Computed values

rev-vdW-DF2 run on WMoSeTe3 [P3m1], Sb substituting for Te (site 3 of 3), 1 in 12 finished: a = 3.468 Å, unit-cell edge length c = 13.78 Å, ΔV_atom/V_atom = -0.682 %
DFT (PBEsol) run on B2 KI finished: a = 4.227 Å
DFT (PBEsol) run on TaTiGe₂Si₂ [C2] finished: a = 4.869 Å, b-axis lattice constant = 8.417 Å, unit-cell edge length c = 4.978 Å, mass per unit volume = 8.026 g cm⁻³, average nearest-neighbor distance = 2.573 Å, angle between the a and c axes of the conventional cell = 119.2 deg
DFT (PBEsol) run on GaAlAs2 [P3m1], Sn substituting for Al, under -0.8% of biaxial strain in the (0001) plane, 1 in 9 finished: a = 3.979 Å, unit-cell edge length c = 6.690 Å, average distance from the dopant site to its 4 nearest neighbors = 2.606 Å, ΔV_atom/V_atom = 0.957 %
DFT (PBE) run on PdTeSe [P3m1] finished: a = 3.957 Å, unit-cell edge length c = 5.019 Å, mass per unit volume = 7.636 g cm⁻³, average nearest-neighbor distance = 2.634 Å, shortest nearest-neighbor distance = 2.608 Å
PBE+D3(BJ) run on In2TeSe [R3m], Zn substituting for In (next to 1 In and 3 Te), under -4.5% of biaxial strain in the (0001) plane (on the ordered crystal's own axes), 25% Zn finished: a = 3.995 Å, unit-cell edge length c = 24.98 Å, average distance from the dopant site to its 4 nearest neighbors = 2.589 Å, ΔV_atom/V_atom = -4.778 %
DFT (PBE) run on Zn₃Li [P6₃/mmc] finished: a = 5.524 Å, unit-cell edge length c = 4.382 Å, mass per unit volume = 5.825 g cm⁻³, average nearest-neighbor distance = 2.704 Å, shortest nearest-neighbor distance = 2.704 Å
DFT-LDA run on SnSi₂Ge₃ [P3m1] finished: a = 4.017 Å, unit-cell edge length c = 9.863 Å
DFT (PBEsol) run on NbTa₄HfC₆ [P2/m] finished: a = 5.474 Å, b-axis lattice constant = 3.161 Å, unit-cell edge length c = 7.733 Å
DFT-LDA run on VO₂(R) finished: a = 4.532 Å, unit-cell edge length c = 2.720 Å [measured: a = 4.53, c = 2.869 Å (VO2 (R), rutile, polycrystal)]
DFT (PBEsol) run on MoTaCN [P6̄m2], P_N defect, sublattice concentration 1/8 finished: a = 3.644 Å, unit-cell edge length c = 4.344 Å, average distance from the dopant site to its 5 nearest neighbors = 2.344 Å, ΔV_atom/V_atom = 3.124 %
DFT (PBEsol) run on InAlSe2, sheet finished: a = 3.849 Å, average nearest-neighbor distance = 2.547 Å, vertical height h between the lowest and highest atoms = 5.138 Å, mean nearest-neighbour (NN) distance of aluminum for a coordination number of 4 = 2.529 Å
DFT (PBE) run on AlGaIn₃N₅ [R3m], Ge_Ga defect, sublattice concentration 1/4 finished: a = 3.411 Å, unit-cell edge length c = 42.24 Å, average distance from the dopant site to its 4 nearest neighbors = 1.979 Å, ΔV_atom/V_atom = 0.650 %
DFT (PBEsol) run on Ta3Ge4Si2 [C2] finished: a = 8.465 Å, b-axis lattice constant = 4.886 Å, unit-cell edge length c = 6.680 Å, mass per unit volume = 10.69 g cm⁻³, average nearest-neighbor distance = 2.606 Å, angle between the a and c axes of the conventional cell = 90.14 deg
DFT (PBEsol) run on As3SbSe2Te4 [Pm], S substituting for Se (6-fold site), 1 in 8 (remark: doubtful) finished: a = 6.879 Å, b-axis lattice constant = 4.019 Å, unit-cell edge length c = 9.761 Å, average distance from the dopant site to its 6 nearest neighbors = 3.058 Å, ΔV_atom/V_atom = -0.120 %
DFT (PBEsol) run on hexagonal close-packed Ni, Cu_Ni defect, Cu doping level: 6.25% finished: a = 2.450 Å, unit-cell edge length c = 4.026 Å, average distance from the dopant site to its 12 nearest neighbors = 2.465 Å, ΔV_atom/V_atom = 0.516 %
DFT (PBE) run on HfTi3 [P4/mmm], Ta substituting for Hf, 1 in 8 finished: a = 2.993 Å, unit-cell edge length c = 8.283 Å, average distance from the dopant site to its 12 nearest neighbors = 2.989 Å, ΔV_atom/V_atom = -0.731 %
DFT (PBEsol) run on ordered Ta₀.₅Nb₀.₅C [Pmma], W_Nb defect, sublattice concentration 1/8 finished: a = 5.311 Å, b-axis lattice constant = 3.080 Å, unit-cell edge length c = 5.330 Å, average distance from the dopant site to its 6 nearest neighbors = 2.180 Å, ΔV_atom/V_atom = -0.510 %
DFT (PBEsol) run on Ga₇Pt₃ [Im3̄m] finished: a = 8.765 Å [measured: a = 8.799 Å (Ir3Sn7 type (D8f))]
DFT (PBE) run on ordered GaTe₀.₅Se₀.₅, 2D sheet finished: a = 3.981 Å, vertical height h between the lowest and highest atoms = 4.902 Å
DFT (PBE) run on SnSi4C5 [P3m1], B substituting for C (site 1 of 5), 20% B finished: a = 3.213 Å, unit-cell edge length c = 13.54 Å, average distance from the dopant site to its 4 nearest neighbors = 2.035 Å, ΔV_atom/V_atom = 4.149 %
DFT (PBE) run on AlB4P5 [Cm] finished: a = 11.10 Å, b-axis lattice constant = 3.323 Å, unit-cell edge length c = 8.254 Å
DFT (r2SCAN) run on ordered Zr₀.₅Ti₀.₅Si [Pmn2₁] finished: a = 3.715 Å, b-axis lattice constant = 6.754 Å, unit-cell edge length c = 5.173 Å
PBE+D3(BJ) run on Ga4Se3S [P3m1], P substituting for Se (site 2 of 3), 1 in 12 finished: a = 3.742 Å, unit-cell edge length c = 15.46 Å, average distance from the dopant site to its 3 nearest neighbors = 2.313 Å, ΔV_atom/V_atom = -1.323 %
PBE+D3(BJ) run on NbWSe2Te2 [P3m1], Br substituting for Te (site 1 of 4), 1 in 12 finished: a = 3.427 Å, unit-cell edge length c = 26.18 Å, average distance from the dopant site to its 3 nearest neighbors = 2.620 Å, ΔV_atom/V_atom = -0.911 %
DFT (r2SCAN) run on PdNa₂C₂ [P3̄m1], B_C defect, sublattice concentration 1/12 finished: a = 4.460 Å, unit-cell edge length c = 5.271 Å, mean dopant–nearest-neighbour distance = 1.395 Å, ΔV_atom/V_atom = 1.593 %
DFT (PBEsol) run on face-centered cubic Pt finished: a = 3.917 Å, mass per unit volume = 21.57 g cm⁻³, average nearest-neighbor distance = 2.769 Å, shortest nearest-neighbor distance = 2.769 Å [measured: a = 3.912 Å (fcc (A1)), density = 21.45 g/cm³ (pure)]
DFT (PBE) run on NiCoSi₄ [P4/mmm] finished: a = 3.807 Å, unit-cell edge length c = 5.380 Å
DFT (PBE) run on stishovite (SiO₂) [P4₂/mnm], B_Si defect, sublattice concentration 1/8 finished: a = 4.291 Å, unit-cell edge length c = 2.667 Å, average distance from the dopant site to its 6 nearest neighbors = 1.940 Å, ΔV_atom/V_atom = 1.688 %
DFT (PBEsol) run on TaBiTe₄ [Pmn2₁] finished: a = 3.843 Å, b-axis lattice constant = 7.470 Å, unit-cell edge length c = 12.84 Å, mass per unit volume = 8.110 g cm⁻³, average nearest-neighbor distance = 2.811 Å, shortest nearest-neighbor distance = 2.691 Å
DFT (PBEsol) run on γ-Ta₂Ba₄O₉ [P6₃/m] finished: a = 6.047 Å, unit-cell edge length c = 16.45 Å [measured: a = 6.189, c = 16.128 Å (diffraction)]
DFT (PBEsol) run on AlGa₂InO₆ [R3], Cd_In defect, sublattice concentration 1/4 finished: a = 5.074 Å, unit-cell edge length c = 13.61 Å, average distance from the dopant site to its 6 nearest neighbors = 2.253 Å, ΔV_atom/V_atom = 0.357 %